{"compound": "H4SnNCl3", "space_group": "R3", "method": "DFT-HSE06", "theoretical min. direct gap [eV]": 2.940}
{"compound": "rubidium lead bromide Rb₂PbBr₄", "space_group": "C2/m", "method": "DFT-HSE06", "theoretical min. direct gap [eV]": 3.874}
{"compound": "aluminum gallium sulfide AlGaS₃", "space_group": "R3m", "method": "HSE06+D3", "theoretical min. direct gap [eV]": 2.113}
{"compound": "SnAs₄Se₇", "space_group": "P3̄m1", "system": "-1.2% uniaxial strain along [11-20]", "method": "DFT-HSE06", "theoretical min. direct gap [eV]": 0.620}
{"compound": "Ag2CaSiS4", "space_group": "Pmn21", "system": "-1.5% biaxial strain in the (001) plane", "method": "DFT-HSE06", "theoretical min. direct gap [eV]": 3.230, "median optical transition energy [eV]": 7.178}
{"compound": "KHCl₂", "space_group": "R3̄m", "system": "on the lattice of KHBr2", "method": "BEEF-vdW", "theoretical min. direct gap [eV]": 4.765}
{"compound": "thallium vanadium oxide Tl₃VO₄", "space_group": "Imm2", "method": "r2SCANh", "theoretical min. direct gap [eV]": 3.393}
{"compound": "indium aluminum arsenide InAl₂As₃", "space_group": "Imm2", "method": "mBJ", "theoretical min. direct gap [eV]": 1.914}
{"compound": "rock-salt BaS", "space_group": "Fm3̄m", "method": "QSGW", "theoretical min. direct gap [eV]": 4.255, "experiment": "smallest direct gap = 3.94 eV (NaCl structure, 2 K, at X)"}
{"compound": "YLuSi2O7", "space_group": "C2", "system": "on the lattice of YLuGe2O7", "method": "DFT-HSE06", "theoretical min. direct gap [eV]": 6.302}
{"compound": "CsCaSbCl₆", "space_group": "P312", "system": "+0.5% biaxial strain in the (0001) plane", "method": "DFT-HSE06", "theoretical min. direct gap [eV]": 4.460, "median optical transition energy [eV]": 9.120, "energy difference ΔE with respect to the unstrained lattice [meV per atom]": 0.109, "mean in-plane stress σ_∥ (positive = tensile) [GPa]": 0.138}
{"compound": "strontium lead oxide SrPbO₂", "space_group": "P3̄m1", "method": "r2SCAN+rVV10", "theoretical min. direct gap [eV]": 1.181}
{"compound": "CI₂Se₄", "space_group": "Pna2₁", "method": "rVV10", "remark": "doubtful: it relaxed to a cell whose proportions differ from the given one's by over 8%", "theoretical min. direct gap [eV]": 1.192}
{"compound": "NaAgTlPO₄", "space_group": "I4̄", "method": "DSH", "theoretical min. direct gap [eV]": 5.530}
{"compound": "yttrium copper sulfide YCuS₂", "space_group": "R3̄m", "method": "DFT-HSE06", "theoretical min. direct gap [eV]": 3.708, "harmonic mean of the directional hole effective masses [m_0]": 0.558}
{"compound": "lithium yttrium bromide LiYBr₄", "space_group": "P2/m", "system": "-1% uniaxial strain along [010]", "method": "HSE06+D3", "theoretical min. direct gap [eV]": 4.292, "energy difference ΔE with respect to the unstrained lattice [meV per atom]": -0.069, "uniaxial stress (+ tensile, − compressive) [GPa]": -0.433}
{"compound": "Ga₂AlSbSe₃", "space_group": "Cm", "method": "SCAN+rVV10", "theoretical min. direct gap [eV]": 0.288}
{"compound": "coronene (C₂₄H₁₂)", "system": "at 2 GPa", "method": "HSE06+D3(BJ)", "theoretical min. direct gap [eV]": 3.030, "experiment": "C24H12 (P21/c): optical gap = 2.8 eV (film, 100 nm, electron energy-loss spectroscopy)"}
{"compound": "scandium gallium nitride ScGaN₂", "space_group": "Cm", "system": "on the lattice of ScAlN2", "method": "DFT-r2SCAN", "theoretical min. direct gap [eV]": 1.215}
{"compound": "BaMg₂Si₂O₇", "space_group": "C2/c", "system": "+1.5% biaxial strain in the (001) plane", "method": "DFT (LDA)", "theoretical min. direct gap [eV]": 4.575}
{"compound": "Ba2TeSe", "space_group": "P4/mmm", "method": "GW (G₀W₀@HSE06)", "theoretical min. direct gap [eV]": 2.178}
{"compound": "C₆H₆N₂O₄S", "space_group": "Cc", "system": "+1.5% shear strain between [001] and [010]", "method": "PBEsol+D3(BJ)", "theoretical min. direct gap [eV]": 2.810}
{"compound": "scandium iridium oxide Sc₃IrO₆", "space_group": "R3̄", "system": "+0.5% biaxial strain in the (0001) plane", "method": "DFT-r2SCAN", "theoretical min. direct gap [eV]": 2.447}
{"compound": "Ca2LaInS4", "space_group": "P2/m", "system": "+2.4% biaxial strain in the (001) plane", "method": "DFT-r2SCAN", "theoretical min. direct gap [eV]": 0.835}